ScInN2 (P3m1), at 8 GPa
functional: r2SCAN
remark: without LO-TO splitting
highest optical phonon frequency at Γ: 588 cm^-1

CuAlSnSe4 (I-4)
functional: PBEsol
V/N: 24 Å^3/atom

Sr2SiO4 (Fddd)
functional: HSE06
V/N: 15 Å^3/atom

HfSn2S5Se (P3m1)
functional: LDA
remark: doubtful: it includes the strain energy of another functional's geometry
formation enthalpy: -0.8 eV atom⁻¹

Pt2AgCu3 (P4/mmm)
functional: r2SCAN
ρ0λ along c: 10.61 10⁻¹⁶ Ω m²

AuMgBi (F-43m), at 3 GPa
functional: PBEsol
DOS near EF (about ±0.2 eV): 0.233 states/eV per atom
Fermi velocity averaged over the Fermi surface: 8.665 10⁵ m/s

K4H2ClBr (P2/m)
functional: PBEsol
remark: doubtful
directional harmonic mean hole mass ⟨1/mh*⟩⁻¹: 3.122 m_0

BaCu (R-3m)
functional: r2SCAN
phonon contribution to the basal-plane electrical resistivity at room temperature: 30.58 μΩ-cm
ρc (phonon-limited, 300 K): 33.01 μΩ-cm
λep: 0.177
300 K electron mean free path: 11.19 nm

MgIrCuAl (F-43m)
functional: rev-vdW-DF2
DOS near EF (about ±0.2 eV): 0.352 states/eV per atom
Fermi velocity averaged over the Fermi surface: 8.152 10⁵ m/s
GH: 47.11 GPa
polycrystalline Young's modulus (Hill): 127.3 GPa
C11: 165.5 GPa
C12: 131.2 GPa

IrCoSi2 (P21)
functional: PBEsol
softest optical mode frequency at q = 0 (negative if unstable): 114.5 cm^-1

GeS2 (P21/c)
functional: rVV10
remark: without LO-TO splitting
highest optical phonon frequency at Γ: 398 cm^-1

MnAlSn (Pnma), +1.6% (001) biaxial strain, out-of-plane dimension fixed
functional: HSE06
softest optical mode frequency at q = 0 (negative if unstable): 90.70 cm^-1

ZnCoP2O7 (P1)
functional: PBEsol
average nearest-neighbour interatomic distance: 1.606 Å
average distance from the Co site to its 5 nearest neighbors: 2.027 Å

TiP2O6F2 (P-3)
functional: SevenNet-l3i5+D3(BJ) (machine-learned potential)
softest optical mode frequency at q = 0 (negative if unstable): 72.12 cm^-1

Ti3TaO (Pm-3m)
functional: vdW-DF-cx
DOS near EF (about ±0.2 eV): 0.769 states/eV per atom
GH: 72.01 GPa
polycrystalline Young's modulus (Hill): 191.0 GPa
C11: 239.6 GPa
C12: 154.4 GPa
C44: 102.4 GPa

CuHg2AlTe4 (I-42m)
functional: r2SCAN+SOC
remark: doubtful: the gap is so narrow that the bands may be inverted
directional harmonic mean hole mass ⟨1/mh*⟩⁻¹: 0.067 m_0

Cu2S (C2/m)
functional: r2SCAN+D3(BJ)
remark: doubtful
V/N: 14 Å^3/atom
lab value: Cu2S (P43212): volume = 15.02 Å³/atom (diffraction)

TiAs2O6F2 (P-3m1)
functional: HSE06+D3
remark: without LO-TO splitting
highest optical phonon frequency at Γ: 1064 cm^-1

Ca4TaNbAs6 (C2)
functional: PBEsol
formation enthalpy: -0.7 eV atom⁻¹

zinc-blende CdSe (F-43m), +3% uniaxial strain along [110], other dimensions held
functional: SevenNet-l3i5 (machine-learned potential)
E(ε) − E(0): 5.485 meV/atom
uniaxial stress (tension positive): 1.934 GPa

ordered Zr0.25Ti0.75C (Pm-3m)
functional: HISS+SOC
DOS near EF (about ±0.2 eV): 0.059 states/eV per atom

Sc4CN (P2/m)
functional: PBEsol
softest optical mode frequency at q = 0 (negative if unstable): 182.2 cm^-1

Mn2GaC (C2/m)
functional: r2SCAN
DOS near EF (about ±0.2 eV): 0.348 states/eV per atom
Fermi velocity averaged over the Fermi surface: 3.967 10⁵ m/s
spin polarization ratio near the Fermi energy: -29.27 %
maximum local spin moment: 2.531 μ_B
lab value: Mn2GaC (P63/mmc): ordered moment = 1.51 μB (film, 150 nm, for Mn, 300 K, neutron diffraction)

WV2C3 (Amm2)
functional: HSE06
DOS near EF (about ±0.2 eV): 0.248 states/eV per atom
spin polarization ratio near the Fermi energy: -18.82 %
maximum local spin moment: 0.746 μ_B

DyY2Si6 (R-3m)
functional: PBEsol
D_calc: 5.102 g cm⁻³
average nearest-neighbour interatomic distance: 2.570 Å
a-axis length: 7.019 Å
lattice parameter c: 11.64 Å
average distance from the Dy site to its 12 nearest neighbors: 3.039 Å

LiSiNO (R3m)
functional: PET-OMat-S (machine-learned potential)
remark: without LO-TO splitting
highest optical phonon frequency at Γ: 988 cm^-1

Y2GeMoO8 (I-4)
functional: PBEsol
static relative permittivity: 17

SnZn3Se2STe (Cm)
functional: SCAN
remark: doubtful: it includes the strain energy of another functional's geometry
formation enthalpy: -0.5 eV atom⁻¹

CdN6 (C2), -2.4% [100] uniaxial strain
functional: r2SCAN
a-axis length: 13.61 Å
cell parameter along the b axis: 5.423 Å
lattice parameter c: 5.438 Å
D_calc: 3.314 g cm⁻³
average nearest-neighbour interatomic distance: 1.313 Å
shortest N–X distance (X in the first shell): 1.143 Å
lab value: unstrained CdN6 (orthorhombic, Pbca): density = 3.24 g/cm³ (298 K)

MgBi2HfO6 (R3), +4.5% [11-20]/[0001] shear strain
functional: PBEsol
E(ε) − E(0): 3.839 meV/atom
σ_shear: 2.029 GPa

LaAlSeS (Pm), -0.8% biaxial strain in the (001) plane
functional: HISS
softest optical mode frequency at q = 0 (negative if unstable): 126.7 cm^-1

PbMnF6 (R-3m)
functional: r2SCAN
remark: doubtful
directional harmonic mean hole mass ⟨1/mh*⟩⁻¹: 3.224 m_0